Within GGA-PBEsol, tetragonal Ba2SnTiO6 (P4/mmm) (+0.5% strain applied along the [100] axis) is found to have an energy relative to the unstrained cell of 0.211 meV/atom and a uniaxial stress, positive in tension of 1.194 GPa.

wurtzite AlSb (P63mc) was studied in r²SCAN, where its bulk modulus equals 56 GPa. As measured, AlSb (zincblende, F-43m) has a bulk modulus of 57 GPa (EDXD).

Within LDA, monoclinic ordered Mg0.75Zn0.25O (C2/m) (C2/m atomic arrangement with 46% mixed pairs) is found to have a volume of 9.2 Å³ per atom.

tetragonal stannic fluoride (I4/mmm) ((001) biaxial strain, ε = +0.8%) was studied in LDA (remark: doubtful), where its hole mass (harmonic mean over directions) equals 2.879 m_e.

Within GGA-PBEsol, orthorhombic Fe2Co3Pt (Cmmm) (-1% strain applied along the [001] axis) is found to have a longest distance from Pt to its first shell of neighbours of 2.868 Å and a mean transverse strain of 0.390 %.

rhombohedral Mo2Si5C7 (R3m) (under 2 GPa pressure) was studied in GFN1-xTB (tight binding), where its calculated band gap equals 0.00 eV.

Within GGA-PBEsol, rhombohedral silver bismuth diselenide ((11-20) biaxial strain, ε = +2.4%) is found to have a volume of 25.1 Å³ per atom. Experiment gives unstrained AgBiSe2 (R-3m) a volume of 24.77 Å³/atom (diffraction).

monoclinic AgCuMn2As2 (Pm) (-0.75% strain applied along the [100] axis) was studied in LDA, where its calculated band gap equals 0.00 eV.

Within LDA, rhombohedral Ti3Mo3Co7 (R3m) is found to have an energy of formation of -0.31 eV per atom.

YGa3O6 (R3) was studied in r²SCAN, where its volume equals 10.6 Å³ per atom.

Within vdW-DF-cx, CuAlAsCl (R3m) (-1.2% biaxial strain in the (0001) plane) is found to have a mean electron mass of 0.21 electron masses.

RbFe2In9 (Cmmm) was studied in GGA-PBE, where its net moment equals 0.00 μB per atom.